We ran DFT-PBEsol on Al2CS (P-4m2) and found that its V/N is 15.2 Å^3/atom.
When Ca4AsSbO (I4mm) is calculated with DFT-PBEsol, the V/N is 23.7 Å^3/atom.
When SnTiBa2O6 (Fm-3m) is calculated with PET-MAD-S 1.6+D3(BJ) (machine-learned potential), the V/N is 13.3 Å^3/atom.
We ran DFT-HSE06 on Ag2MgSr3 (P4/mmm) and found that its V/N is 33.2 Å^3/atom.
We ran DFT-PBEsol on GaIn3P2Sb2 (Cm) (at 3 GPa) and found that its V/N is 26.9 Å^3/atom.
We ran PET-OMAD-S (machine-learned potential) on CdO (I4/m) (uniaxial strain ε = +3.6% along [100]) and found that its V/N is 19.2 Å^3/atom. Experiment gives unstrained CdO (Fm-3m) a volume of 12.95 Å³/atom (diffraction).
We ran rMS-RPBEl on ZnMgO2 (P4/nmm) and found that its V/N is 9.9 Å^3/atom.
We ran DFT-r2SCAN on In2NP (P3m1) (at 0.5 GPa) and found that its V/N is 20.2 Å^3/atom.